Simulation summary

When rubidium potassium bromide (RbK5Br6) (space group C2/m) is calculated with PBE+D3(BJ), the computed smallest direct gap is 4.508 eV. When polar orthorhombic ZrO2 is calculated with HSEsol, the computed smallest direct gap is 5.613 eV. Measurements on ZrO2 (monoclinic, P21/c) find a smallest direct gap of 5.3 eV (electron energy loss spectroscopy).